Calculated properties

Ag₃AuCl₄ (space group I4/mmm, tetragonal) | GGA-PBE | unit-cell parameter a: 5.457 Å | unit-cell edge length c: 11.97 Å | density: 6.170 g/cm^3 | nearest-neighbor distance averaged over all atoms: 2.731 Å
TlInS₂-II (space group R3̄m, rhombohedral) | GGA-PBEsol | unit-cell parameter a: 3.845 Å | unit-cell edge length c: 21.97 Å | density: 6.791 g/cm^3 | nearest-neighbor distance averaged over all atoms: 2.769 Å; vs lab value: a = 3.83, c = 22.23 Å (α-NaFeO2 type, 298 K)
Ba₂SnTiO₆ (space group P4mm, tetragonal) | GGA-PBE | unit-cell parameter a: 5.782 Å | unit-cell edge length c: 4.215 Å | density: 6.330 g/cm^3 | nearest-neighbor distance averaged over all atoms: 2.158 Å
HfMoCN (space group P3m1, trigonal), ε_biax = -1% in the (0001) plane | GGA-PBEsol | unit-cell parameter a: 2.942 Å | unit-cell edge length c: 5.758 Å | density: 11.56 g/cm^3 | nearest-neighbor distance averaged over all atoms: 2.188 Å | smallest first-neighbour distance of molybdenum: 2.147 Å | maximum first-shell bond length around molybdenum: 2.169 Å
Y₂TaAsO₈ (space group Cm, monoclinic), ε_biax = -3% in the (100) plane | GGA-PBE | unit-cell parameter a: 15.32 Å | unit-cell parameter b: 3.692 Å | unit-cell edge length c: 5.161 Å | density: 6.397 g/cm^3 | nearest-neighbor distance averaged over all atoms: 1.944 Å | smallest first-neighbour distance of oxygen: 1.735 Å
Cd2ZnTe3 (space group P3m1) | GGA-PBE | unit-cell parameter a: 4.572 Å | unit-cell edge length c: 11.26 Å | density: 5.484 g/cm^3 | nearest-neighbor distance averaged over all atoms: 2.770 Å | smallest first-neighbour distance of cadmium: 2.835 Å | maximum first-shell bond length around cadmium: 2.859 Å
corundum-type Ga₂O₃, -1% [0001] uniaxial strain | r2SCAN meta-GGA | unit-cell parameter a: 5.010 Å | unit-cell edge length c: 13.34 Å | density: 6.442 g/cm^3 | nearest-neighbor distance averaged over all atoms: 1.930 Å | smallest first-neighbour distance of oxygen: 1.930 Å | maximum first-shell bond length around oxygen: 2.072 Å; vs lab value: unstrained Ga2O3 (alpha, R-3c): density = 6.44 g/cm³; unstrained Ga2O3 (α (corundum type), R-3c): a = 4.979, c = 13.429 Å (297 K, X-ray diffraction)
CoSO₄F (space group C2/c, monoclinic) | PBE+U | unit-cell parameter a: 6.859 Å | unit-cell parameter b: 7.857 Å | unit-cell edge length c: 7.266 Å | lattice parameter β (conventional cell): 117.1 degrees
BaCaCr₄O₈ (space group Cmc2₁, orthorhombic) | PBE+U | unit-cell parameter a: 8.338 Å | unit-cell parameter b: 16.49 Å | unit-cell edge length c: 5.580 Å
Mo2CoS4 (space group C2/m), +1% biaxial strain in the (001) plane | GGA-PBEsol | unit-cell parameter a: 12.28 Å | unit-cell parameter b: 3.191 Å | unit-cell edge length c: 5.815 Å | density: 6.099 g/cm^3 | nearest-neighbor distance averaged over all atoms: 2.304 Å | smallest first-neighbour distance of sulfur: 2.260 Å; vs lab value: Mo2CoS4 (C2/m): a = 13.091, b = 3.277, c = 5.897 Å (diffraction, on the paper's own axes)
V₆As₃P (space group Cmc2₁, orthorhombic) | GGA-PBE | unit-cell parameter a: 3.287 Å | unit-cell parameter b: 13.79 Å | unit-cell edge length c: 12.71 Å
TaNbWC₃ (space group P3m1, trigonal), ε_biax = -0.5% in the (0001) plane | r2SCAN meta-GGA | unit-cell parameter a: 3.121 Å | unit-cell edge length c: 7.724 Å | density: 12.58 g/cm^3 | nearest-neighbor distance averaged over all atoms: 2.201 Å | smallest first-neighbour distance of tantalum: 2.208 Å | maximum first-shell bond length around tantalum: 2.229 Å
AlBN₂ (space group P3m1, trigonal), ε_biax = +3% in the (0001) plane | GGA-PBEsol | unit-cell parameter a: 2.937 Å | unit-cell edge length c: 4.613 Å | density: 3.171 g/cm^3 | nearest-neighbor distance averaged over all atoms: 1.658 Å | smallest first-neighbour distance of boron: 1.514 Å | maximum first-shell bond length around boron: 1.514 Å
NaZn₁₃ (space group Fm3̄c, cubic) | GGA-PBEsol | unit-cell parameter a: 12.04 Å | density: 6.645 g/cm^3 | nearest-neighbor distance averaged over all atoms: 2.595 Å; vs lab value: a = 12.295 Å (cubic)
CaCoF₅ (space group C2/c, monoclinic) | PBE+U | unit-cell parameter a: 9.031 Å | unit-cell parameter b: 6.525 Å | unit-cell edge length c: 7.663 Å | lattice parameter β (conventional cell): 115.1 degrees
MnZnSe₂ (space group P3̄m1, trigonal) | GGA-PBEsol | unit-cell parameter a: 3.758 Å | unit-cell edge length c: 6.104 Å | density: 6.188 g/cm^3 | nearest-neighbor distance averaged over all atoms: 2.648 Å; vs lab value: Zn0.5Mn0.5Se (alloy, wurtzite, P63mc): density = 4.7869 g/cm³ (X-ray density, X-ray diffraction)
AuGaSe₂ (space group P3m1, trigonal), 2 GPa | GGA-PBE | unit-cell parameter a: 4.213 Å | density: 6.869 g/cm^3 | nearest-neighbor distance averaged over all atoms: 2.487 Å | smallest first-neighbour distance of gold: 2.496 Å | maximum first-shell bond length around gold: 2.496 Å | (V − V0)/V0: -4.320 %
FePdSi₄ (space group R3̄m, rhombohedral), ε_biax = -1.5% in the (0001) plane | r2SCAN meta-GGA | unit-cell parameter a: 3.693 Å | unit-cell edge length c: 21.17 Å | density: 5.470 g/cm^3 | nearest-neighbor distance averaged over all atoms: 2.296 Å | smallest first-neighbour distance of silicon: 2.230 Å | maximum first-shell bond length around silicon: 2.728 Å
TaNb₂CN₂ (space group P3m1, trigonal) | GGA-PBEsol | unit-cell parameter a: 2.963 Å | unit-cell edge length c: 8.553 Å | density: 10.39 g/cm^3 | nearest-neighbor distance averaged over all atoms: 2.214 Å | smallest first-neighbour distance of niobium: 2.205 Å | maximum first-shell bond length around niobium: 2.252 Å
InGa₆Sb₇ (space group Imm2, orthorhombic) | GGA-PBEsol | unit-cell parameter a: 4.367 Å | unit-cell parameter b: 30.56 Å | unit-cell edge length c: 6.163 Å | density: 5.595 g/cm^3 | nearest-neighbor distance averaged over all atoms: 2.657 Å | smallest first-neighbour distance of antimony: 2.643 Å
LaPbAlNbO6 (space group F-43m), +1% biaxial strain in the (111) plane | r2SCAN meta-GGA | unit-cell parameter a: 7.868 Å | density: 7.667 g/cm^3 | nearest-neighbor distance averaged over all atoms: 2.076 Å | smallest first-neighbour distance of niobium: 2.021 Å | maximum first-shell bond length around niobium: 2.036 Å | out-of-plane strain normal to (111): -1.279 %
Mo₂S₂SeTe (space group P3m1, trigonal), ε_biax = +3% in the (0001) plane | PBE+D3(BJ) | unit-cell parameter a: 3.362 Å | unit-cell edge length c: 12.44 Å | density: 6.310 g/cm^3 | nearest-neighbor distance averaged over all atoms: 2.502 Å | smallest first-neighbour distance of molybdenum: 2.428 Å | maximum first-shell bond length around molybdenum: 2.717 Å
cubic SrZrO₃ (space group Pm3̄m, cubic) | GGA-PBE | unit-cell parameter a: 4.175 Å | density: 5.176 g/cm^3 | nearest-neighbor distance averaged over all atoms: 2.260 Å; vs lab value: a = 4.154 Å (cubic perovskite), density = 5.48 g/cm³ (cubic, theoretical (X-ray) density)
tetrataenite (NiFe) | GGA-PBE | unit-cell parameter a: 2.513 Å | unit-cell edge length c: 3.583 Å | density: 8.409 g/cm^3 | nearest-neighbor distance averaged over all atoms: 2.513 Å; vs lab value: a = 2.533, c = 3.582 Å (diffraction); NiFe (tetrataenite, P4/mmm): density = 8.275 g/cm³ (calculated from cell)